HgIrF₆ in R-3; GGA-PBEsol; mean atomic volume 14 Å³/atom
HfNbSe4 in P-3m1; r2SCAN+rVV10; mean atomic volume 24 Å³/atom
WC in P4/nmm, +2.25% biaxial strain in the (100) plane; PET-OMAD-S (machine-learned potential); mean atomic volume 11 Å³/atom [measured: unstrained WC (P-6m2): volume 10.38 Å³/atom (diffraction)]
ordered Sn₀.₅Ge₀.₅S in P4/mmm; DFT-LDA; mean atomic volume 21 Å³/atom
Ir₂SnB₂ in I4/mmm; OFR2; mean atomic volume 13 Å³/atom
Ti₂Co₅NiAl₄ in I4/mmm; SevenNet-0 (machine-learned potential); mean atomic volume 12 Å³/atom
fluorite-type PtSn₂ in Fm-3m, -0.75% biaxial strain parallel to (111); PET-OMat-S (machine-learned potential); mean atomic volume 23 Å³/atom [measured: unstrained PtSn2 (Fm-3m): volume 22.25 Å³/atom (diffraction)]
CoCu₆Al₇ in P2/m, +0.75% biaxial strain parallel to (001); HSE; mean atomic volume 13 Å³/atom
ordered In₀.₇₅Ga₀.₂₅N in R-3m, at 2.5 gigapascals; r²SCAN; mean atomic volume 12 Å³/atom
Ag₂VPO₆ in C2/m; r²SCAN; mean atomic volume 12 Å³/atom [measured: volume 12.33 Å³/atom (diffraction)]
Pd₃Si₄ in R-3m; GGA-PBEsol; mean atomic volume 16 Å³/atom
C₆H₄BClF₃NO₂ in C2/c; r2SCAN+D3(BJ); mean atomic volume 12 Å³/atom [measured: volume 12.17 Å³/atom (120 K, diffraction)]
B20 RhGe in P213; GGA-PBEsol; mean atomic volume 14 Å³/atom [measured: RhGe (Pnma): volume 15.01 Å³/atom (diffraction)]
Co₂In in P6₃/mmc; PET-OMat-S (machine-learned potential); mean atomic volume 14 Å³/atom
Si7C5Ge2 in R3m, at 1 GPa; DFT-LDA; mean atomic volume 13 Å³/atom
TiSe₃ in Cmcm, -2.4% biaxial strain parallel to (010); r2SCAN+D3(BJ); mean atomic volume 21 Å³/atom
YPdAu4 in F-43m; SG4; mean atomic volume 19 Å³/atom
SrMg2Hg2 in I4/mmm, +0.8% biaxial strain in the (100) plane; MACE-MPA-0 (machine-learned potential); mean atomic volume 27 Å³/atom
WTa₃Se₈ in P-6m2; r2SCAN+rVV10; mean atomic volume 22 Å³/atom
Ta₅Au in C2/m; PET-OMAD-S (machine-learned potential); mean atomic volume 18 Å³/atom
LaIr₂Zn₂ in I4/mmm; HSE; mean atomic volume 19 Å³/atom
La₂Pt₄InCd₃ in P-4m2; GGA-PBEsol; mean atomic volume 22 Å³/atom
TiHf₂NbO₈ in Cm, uniaxially strained by +2.4% along [001]; GGA-PBEsol; mean atomic volume 13 Å³/atom
C₃₀H₂₀ in P-1; PET-OMAD-S+D3(BJ) (machine-learned potential); mean atomic volume 9 Å³/atom
laitakarite (Bi₄Se₃) in R-3m, uniaxially strained by -2.4% along [0001]; GFN1-xTB (tight binding); mean atomic volume 27 Å³/atom [measured: unstrained Bi4Se3 (R-3m): volume 30.08 Å³/atom (diffraction)]
ordered Cs₀.₅Rb₀.₅VN₂ in F-43m, -3.6% biaxial strain parallel to (001); BLYP; mean atomic volume 18 Å³/atom
YSc4Ir5 in P4/mmm, +2.4% biaxial strain in the (001) plane; PET-OMat-S (machine-learned potential); mean atomic volume 18 Å³/atom
beta′-TaRu, at 4 gigapascals; MS-B86bl; mean atomic volume 15 Å³/atom [measured: TaRu (P4/mmm) at ambient pressure: volume 15.96 Å³/atom (diffraction)]
RaSrSTe in R3m; r²SCAN; mean atomic volume 37 Å³/atom
MoPt4Ni3 in I4/mmm; PET-OMat-S (machine-learned potential); mean atomic volume 14 Å³/atom
YSiO in R-3m; vdW-DF2; mean atomic volume 18 Å³/atom
V₃B₂ in P4/mbm, -1.6% biaxial strain parallel to (001); GGA-PBEsol; mean atomic volume 9 Å³/atom [measured: unstrained V3B2 (P4/mbm): volume 10.02 Å³/atom (diffraction)]